DFT results

formula  symmetry  case  method  remark  result  measured
KCdBi  P4/nmm, tetragonal  constrained to the KCdSb lattice  HSE06  -  computed band-gap energy 0.00 eV  -
LiPt  P-6m2, hexagonal  -  PBEsol  -  unit cell dimension a 2.723 angstrom; unit-cell parameter c 4.194 angstrom; crystallographic density D_x 12.46 g/cm³; average nearest-neighbor distance ⟨d_NN⟩ 2.621 angstrom  a = 2.728, c = 4.226 Å (diffraction)
Ba2NBr  R-3m, rhombohedral  -  r2SCAN  -  computed band-gap energy 1.31 eV  -
A15 Nb3Ir  -  -  PBEsol  -  B_0 241 GPa  -
dolomite CaMgC2O6  R-3  at 12 GPa  PBEsol  -  Hill-averaged shear modulus G_H 54.21 GPa; Hill Young's modulus E_H 145.2 GPa; elastic modulus C11 288.7 GPa; elastic modulus C12 123.3 GPa; elastic modulus C13 112.7 GPa  CaMgC2O6 (R-3) at ambient pressure: C13 = 59 GPa (Brillouin scattering); CaMgC2O6 (dolomite, R-3) at ambient pressure: shear modulus = 45 GPa, Young's modulus = 116.6 GPa, C11 = 205 GPa, C12 = 71 GPa
NbMoRuC  P-6m2, hexagonal  -  r2SCAN  -  volume 13.3 A^3/atom  -
IrAgNiAl3  P4mm, tetragonal  -  PBEsol  -  enthalpy of formation -0.56 eV per atom  -
rock-salt ScSb  Fm-3m  -  LDA  -  volume 23.8 A^3/atom  volume = 24.87 Å³/atom (diffraction)
MgGeN2  P3m1, trigonal  -  LDA  -  elastic modulus C33 286.7 GPa; elastic modulus C44 53.88 GPa; polycrystalline Poisson's ratio ν (Hill average) 0.282; aggregate compressional wave velocity V_P 7.316 km s⁻¹; isotropic aggregate V_S 4.029 km s⁻¹; Θ_D (elastic) 585.7 K  -
rock-salt RbBr  -  under 1.5 GPa  rSCAN  -  volume 38.0 A^3/atom  RbBr (Fm-3m) at ambient pressure: volume = 40.65 Å³/atom (diffraction)
AgGaTe2  I-42d  -  PBEsol  -  volume 29.8 A^3/atom  volume = 29.51 Å³/atom (diffraction)
NaCl  -  under 2 GPa  PBEsol  -  polycrystalline Poisson's ratio ν (Hill average) 0.281; aggregate compressional wave velocity V_P 5.049 km s⁻¹; isotropic aggregate V_S 2.788 km s⁻¹; Θ_D (elastic) 337.9 K  NaCl (Fm-3m) at ambient pressure: Debye temperature = 321 K (from elastic constants); NaCl (cubic, Fm-3m) at ambient pressure: Poisson's ratio = 0.25 (polycrystal, 293 K); NaCl (halite, Fm-3m) at ambient pressure: longitudinal speed of sound = 4.6 km/s, transverse speed of sound = 2.65 km/s
wurtzite BP  -  -  PBE  -  computed minimum direct energy gap 2.738 eV  BP (F-43m): smallest direct gap = 4.25 eV (film, photo- and electroreflectance)
D022 TaAl3  I4/mmm, tetragonal  -  PET-OMAD-S (machine-learned potential)  -  B_0 125 GPa  -
Ta2VCN2  P3m1, trigonal  constrained to the Ta2NbCN2 lattice  PBE  -  D(E) averaged from about 0.2 eV below to about 0.2 eV above E_F 0.544 states/eV per atom  -
fluorite CeO2  -  +1.5% isotropic strain within the (001) plane  LDA  doubtful  CBM effective mass 3.44 mₑ  -
TaW2  I4/mmm  -  LDA  doubtful: it includes the strain energy of another functional's geometry  enthalpy of formation -0.12 eV per atom  -
InAlP2  P-4m2  -  GW (G0W0@PBE)  -  computed minimum direct energy gap 2.479 eV  Al0.5In0.5P (alloy, F-43m): smallest direct gap = 2.69 eV (film, 5 K)
2H-CuInO2  P63/mmc  -  SCAN  -  CBM effective mass 0.50 mₑ  -
zinc-blende GaAs  F-43m  at 8 GPa  PBEsol  -  volume 20.7 A^3/atom  GaAs (F-43m) at ambient pressure: volume = 22.59 Å³/atom (diffraction)
rock-salt YS  Fm-3m, cubic  -  PET-OMat-S (machine-learned potential)  -  aggregate compressional wave velocity V_P 5.210 km s⁻¹; isotropic aggregate V_S 2.410 km s⁻¹; Θ_D (elastic) 292.5 K  longitudinal speed of sound = 5794 m/s (NaCl type, polycrystal), transverse speed of sound = 3181 m/s, or 3.181 km/s (NaCl type, polycrystal), Debye temperature = 358 K (single crystal, calorimetric, low-temperature specific heat)
NbMoGe4  P4/mmm  -  r2SCAN  -  volume 15.6 A^3/atom  -
MgSnO2  P-4m2, tetragonal  -  MACE-MPA-0 (machine-learned potential)  -  enthalpy of formation -1.80 eV per atom  -
MgZnO2  I-42d, tetragonal  -  r2SCAN  -  enthalpy of formation -2.28 eV per atom  -
Zn3In2  R-3m  -  PET-OMAD-S (machine-learned potential)  -  volume 20.0 A^3/atom  -
TiTaGe2  P4/mmm  -  r2SCAN  -  crystallographic density D_x 9.652 g/cm³; average nearest-neighbor distance ⟨d_NN⟩ 2.780 angstrom; unit cell dimension a 2.925 angstrom; unit-cell parameter c 7.520 angstrom; average distance from the Ge site to its 12 nearest neighbors 2.839 angstrom  -
hexagonal TaB2  -  ε_biax = -3% in the (11-20) plane, all other strains zero  PBE  -  D(E) averaged from about 0.2 eV below to about 0.2 eV above E_F 0.311 states/eV per atom; mean magnitude of the group velocity on the Fermi surface 9.161 10⁵ m/s; strain energy 40.02 meV atom⁻¹; mean in-plane stress σ_∥ (positive = tensile) -25.35 GPa  -
VZr2N3  I4/mmm, tetragonal  -  PBEsol  not the ground state  isotropic aggregate V_S 4.518 km s⁻¹; Θ_D (elastic) 673.5 K  -
B11 ZrAg  -  under 12 GPa  PBEsol  -  resistivity ρ at 300 K 11.9 μΩ cm  -
K  Im-3m, cubic  uniaxial [110] strain of +2%, laterally clamped  PBEsol  -  resistivity ρ at 300 K 6.6 μΩ cm  unstrained K (Im-3m): resistivity = 7.2 μΩ cm (295 K, residual resistivity subtracted)
AuCu3-type YPt3  -  ε_biax = +2% in the (001) plane, all other strains zero  PBEsol  -  minimum optical phonon frequency ω_min at the Γ point (imaginary modes negative) 107.2 cm^-1; ρ_ph(300 K) in the ab plane 16.93 μΩ cm; c-axis electron-phonon resistivity at room temperature 16.61 μΩ cm; electron-phonon coupling constant λ 0.301; conduction-electron mean free path at room temperature 9.192 nm  -
cubic LaH2  -  -0.5% isotropic strain within the (001) plane  r2SCAN  -  D(E) averaged from about 0.2 eV below to about 0.2 eV above E_F 0.303 states/eV per atom; mean magnitude of the group velocity on the Fermi surface 5.347 10⁵ m/s; direction-averaged ω_p 3.984 eV; intraband plasma energy for polarisation parallel to the basal plane 4.000 eV; bare c-axis plasma frequency ω_p,c 3.950 eV; (ρλ)_avg over directions 17.27 10⁻¹⁶ Ω m²  LaH2 (Fm-3m): plasma energy = 3.88 eV (film, ellipsometry)